Compound; Space group; Case; Functional; Result; experimental value
cubic Mg₄GeSiO₈; F-43m, #216; -; PBEsol+U; electron effective mass 0.36 m0; -
trigonal MoReS₃Se; P3m1, #156; +3.6% (0001) biaxial strain; DFT-PBE; calculated E_g 0.00 eV; -
tetragonal BaMnGe; P4/nmm, #129; -0.8% (001) biaxial strain; DFT-PBE; "a 4.294 angstrom; c 9.591 angstrom; D_calc 4.974 g/cc; mean nearest-neighbour (NN) spacing 2.815 angstrom; distance from manganese to the closest atom in its first coordination shell 2.549 angstrom; distance from manganese to the furthest atom in its first coordination sphere 2.549 angstrom"; unstrained BaMnGe (P4/nmm): a = 4.521, c = 7.906 Å (diffraction)
monoclinic W₃Re; P2/m, #10; -1% (001) biaxial strain; DFT-PBE; average volume per atom 15.7 Å³ per atom; -